First-principles data

LiAgIn<sub>2</sub>S<sub>4</sub> (I-4) by HSE06 (remark: without LO-TO splitting) -> top zone-centre optical mode 340 cm⁻¹
CaAl<sub>2</sub>O<sub>4</sub> (Fd-3m) by SevenNet-l3i5+D3(BJ) (machine-learned potential) (remark: without LO-TO splitting) -> top zone-centre optical mode 759 cm⁻¹
Li<sub>3</sub>ClI<sub>2</sub> (Imm2), +1.5% biaxial strain in (001), no Poisson relaxation by PBEsol (remark: without LO-TO splitting) -> top zone-centre optical mode 346 cm⁻¹
3R-NbSe<sub>2</sub>, under uniaxial strain of -1.5% in the [11-20] direction, other dimensions fixed by rVV10 (remark: without LO-TO splitting) -> top zone-centre optical mode 269 cm⁻¹
3R-MoTe<sub>2</sub> by r²SCAN+rVV10 (remark: without LO-TO splitting) -> top zone-centre optical mode 289 cm⁻¹ [measured: MoTe2 (P63/mmc): highest zone-centre phonon = 290 cm⁻¹ (micro-Raman)]
Cs2SnBrI3 (Immm) by PBEsol (remark: without LO-TO splitting) -> top zone-centre optical mode 110 cm⁻¹
Zr<sub>2</sub>RuZn (P4/mmm) by PET-MAD-S 1.6 (machine-learned potential) (remark: without LO-TO splitting) -> top zone-centre optical mode 203 cm⁻¹
K<sub>2</sub>YO<sub>6</sub>Cl (Fm-3m) by r²SCAN+D3(BJ)-ATM (remark: without LO-TO splitting) -> top zone-centre optical mode 735 cm⁻¹
K<sub>3</sub>CuC<sub>4</sub>N<sub>4</sub> (R3c) by r²SCAN+D3(BJ)-ATM (remark: without LO-TO splitting) -> top zone-centre optical mode 2148 cm⁻¹ [measured: highest zone-centre phonon = 2094 cm⁻¹ (polarized infrared spectroscopy)]
Co3ZnAl2 (P4/mmm) by HSE06 (remark: without LO-TO splitting) -> top zone-centre optical mode 424 cm⁻¹
V<sub>2</sub>Pd<sub>8</sub>NiRu (C2/m) by PET-OMat-S (machine-learned potential) (remark: without LO-TO splitting) -> top zone-centre optical mode 230 cm⁻¹
Pb<sub>3</sub>MgSeTe<sub>3</sub> (Amm2) by PBEsol (remark: without LO-TO splitting) -> top zone-centre optical mode 192 cm⁻¹